Computed values

Li2TlAlSe4 (No. 82) | PBEsol+D3(BJ) | formation energy -0.79 eV/atom
CaSnS2 (P4/nmm), started as P21/m | DFT-LDA | formation energy -1.53 eV/atom
BaPtZn2Ge (No. 107) | r2SCAN+SOC | formation energy -0.57 eV/atom
CsRbLiBi (No. 11) | DFT (PBEsol) | formation energy -0.43 eV/atom
AuSn (No. 11) | MACE-MPA-0 (machine-learned potential) | formation energy -0.17 eV/atom; vs experiment: AuSn (P63/mmc): formation enthalpy = -30.5 kJ/mol (at 273 K, by metal solution calorimetry)
LuScN2 (No. 12) | r2SCAN+SOC | formation energy -2.11 eV/atom
LaCuO3 (R-3c) | DFT (PBEsol) | formation energy -2.09 eV/atom
La2Te2S (No. 166) | HSE06+D3(BJ) | formation energy -1.85 eV/atom
Cs2Zn3Zr2S8 (No. 2) | DFT (PBEsol) | formation energy -1.20 eV/atom
HfZnBi (No. 139) | HSE06 hybrid DFT | formation energy -0.21 eV/atom
SnSi2Ge3N8 (No. 6) | DFT-LDA | formation energy -0.68 eV/atom
Mg2Al2S3Te2 (No. 164) | rVV10 | formation energy -1.08 eV/atom
Sr4Sb2O (No. 107) | WC (remark: doubtful: it includes the strain energy of another functional's geometry) | formation energy -1.64 eV/atom
TiCoCu (No. 63) | AM05 (remark: doubtful: it includes the strain energy of another functional's geometry) | formation energy -0.27 eV/atom
Cd2Zn5O7 (No. 160) | SCAN+rVV10 (remark: doubtful: it includes the strain energy of another functional's geometry) | formation energy -1.49 eV/atom
cadmium silicon phosphide (No. 122) | MS-B86bl | formation energy -0.20 eV/atom; vs experiment: formation enthalpy = -108.8 kJ/mol
K4Na2PAs (No. 187) | HSE06 hybrid DFT | formation energy -0.37 eV/atom
Lu2MoO6 (I-42m) | HSE06 hybrid DFT | formation energy -2.93 eV/atom
Cu2P (Fm-3m) | r2SCAN meta-GGA | formation energy -0.12 eV/atom
K2H6PbO6 (R-3) | MACE-MPA-0 (machine-learned potential) (remark: doubtful: it relaxed to a cell whose proportions differ from the given one's by over 8%) | formation energy -1.33 eV/atom
BeCu2GeSe4 (No. 82) | PBEsol+D3(BJ) (remark: doubtful: it includes the strain energy of another functional's geometry) | formation energy -0.30 eV/atom
Ba4PbTe5 (No. 139) | DFT (PBEsol) | formation energy -1.49 eV/atom
CsCu2VS4 (No. 40) | r2SCAN meta-GGA | formation energy -1.03 eV/atom
Au3Hg2In3Te8 (P-4) | SCAN+rVV10 (remark: doubtful: it includes the strain energy of another functional's geometry) | formation energy -0.21 eV/atom